Calculated properties

r²SCAN+rVV10 gives (NH4)2Mg3(SO4)3(OH)2·2H2O (Cmc21) a V/N of 9 A^3/atom. As measured, it has a volume of 8.91 Å³/atom (296 K, diffraction). DFT-r2SCAN gives BaIn2Ga2 (I4/mmm) a V/N of 27 A^3/atom. DFT-r2SCAN gives Y3Ga (I-4) a V/N of 29 A^3/atom. DFT-r2SCAN gives Heusler LiAg2In a V/N of 18 A^3/atom. As measured, it has a volume of 17.72 Å³/atom (diffraction).